First-principles data

Ag$_{2}$CS$_{3}$ in P2$_{1}$/m by HSEsol -> mean atomic volume 20.5 Å³/atom
ErMnIr$_{4}$ in F$\bar{4}$3m by PET-OMat-S (machine-learned potential) (remark: not the ground state) -> longitudinal sound speed in the polycrystalline material 3.990 km s⁻¹, transverse sound velocity v$_{t}$ of the polycrystalline aggregate 1.780 km s⁻¹, θ$_{D}$ from the mean sound velocity 232.2 K
MgY$_{2}$HfO$_{6}$ in R$\bar{3}$, constrained to the MgLa$_{2}$HfO$_{6}$ lattice by LDA -> calculated E$_{g}$ 4.03 eV
CsKPdBr$_{4}$ in I$\bar{4}$m2 by r2SCAN -> mean atomic volume 39.3 Å³/atom
CaZrCo$_{2}$ in P4/mmm by PBEsol+SOC (remark: doubtful) -> density of states within about 0.2 eV of the Fermi energy 0.674 states/eV per atom
MgHg$_{2}$S$_{3}$ in Cc by HSE06 -> a 7.137 angstrom, length of lattice vector b 12.36 angstrom, c lattice constant 7.160 angstrom, ρ 5.825 g/cc, average nearest-neighbor distance 2.489 angstrom, angle β between the conventional lattice vectors a and c 109.6 deg
TaTiSi$_{4}$ in C2/m by HSE06 -> mean atomic volume 14.3 Å³/atom
TiWPtAl$_{3}$ in Amm2, -2% [010] uniaxial strain by PBEsol (remark: without LO-TO splitting) -> highest optical phonon frequency at Γ 376 cm⁻¹
TiTaN in P4/mmm by HSE06 (remark: doubtful: it includes the strain energy of another functional's geometry) -> formation energy from the elements -1.20 eV/atom
L12 trinickel silicide, applied [110]–[001] shear of +2.25% by PBEsol (remark: without LO-TO splitting) -> highest optical phonon frequency at Γ 342 cm⁻¹
GaAl$_{2}$N$_{3}$ in P3m1, uniaxially strained by -3% along [0001], zero transverse strain by r2SCAN0 -> calculated smallest direct gap 5.742 eV; vs observed: GaAl2N3 (alloy, P63mc): band gap = 4.87 eV (film, optical transmittance and reflectance)
8H-zinc sulfide, at a pressure of 12 GPa by PET-OMAD-S (machine-learned potential) -> mean atomic volume 17.1 Å³/atom; vs observed: ZnS (8-layer polytype, P63mc) at ambient pressure: volume = 19.71 Å³/atom (diffraction)
TaGeAs in I4mm by TM -> formation energy from the elements -0.41 eV/atom
aluminum monoxide in Imm2 by HSE06 -> calculated smallest direct gap 3.317 eV
Sr$_{2}$Zn$_{3}$Ge in Pmm2 by r2SCAN -> electron-phonon resistivity at 300 K 30.7 μΩ·cm
IrPtGe$_{4}$ in P4/mmm by HSE06 (remark: without LO-TO splitting) -> highest optical phonon frequency at Γ 228 cm⁻¹
PdCd in Pm-3m, on the lattice of PdIn by optB88-vdW (remark: without LO-TO splitting) -> highest optical phonon frequency at Γ 141 cm⁻¹
HfVWSi$_{6}$ in Fmm2 by r2SCAN+SOC -> calculated E$_{g}$ 0.00 eV
CuAu-ordered InGaP2 in P-4m2 by r2SCAN -> basal-plane (⊥ c) lattice thermal conductivity at T = 300 K 65.85 W m-1 K-1, lattice thermal conductivity κ$_{L}$ along c at 300 K 56.89 W m-1 K-1
Mg2Sn3S3Se2 in R-3m by PBEsol (remark: without LO-TO splitting) -> highest optical phonon frequency at Γ 290 cm⁻¹
Ti$_{2}$VPt in P4/mmm by MACE-MPA-0 (machine-learned potential) -> bulk modulus B 147 GPa
NaAg$_{3}$ZrTe$_{4}$ in P$\bar{4}$3m by PBEsol -> calculated smallest direct gap 2.000 eV
PdSiS$_{3}$ in C2/m by LDA (remark: doubtful: it includes the strain energy of another functional's geometry) -> formation energy from the elements -0.63 eV/atom
Na3Li5Te4 in P-43m by PBEsol -> ρ 3.253 g/cc, average nearest-neighbor distance 2.903 angstrom, a 6.793 angstrom, average distance from Li to its 4 nearest neighbors 2.919 angstrom, average distance from Na to its 4 nearest neighbors 2.983 angstrom